{"compound": "Co₃Pd", "space_group": "#123", "method": "PET-OMat-S (machine-learned potential)", "volume per atom [Å^3/atom]": 12}
{"compound": "Li₂CoMn₃O₈", "space_group": "#166", "method": "GGA-PBE", "volume per atom [Å^3/atom]": 10}
{"compound": "hexagonal graphite (C)", "system": "(0001) in-plane biaxial strain of -0.5%", "method": "GFN1-xTB (tight binding)", "volume per atom [Å^3/atom]": 8, "measured": "unstrained C (P63/mmc): volume = 8.82 Å³/atom (diffraction)"}
{"compound": "4H-SiC", "space_group": "#186", "system": "(0001) in-plane biaxial strain of -1.5%", "method": "r²SCAN", "volume per atom [Å^3/atom]": 10, "measured": "unstrained SiC (R3m): volume = 10.33 Å³/atom (diffraction)"}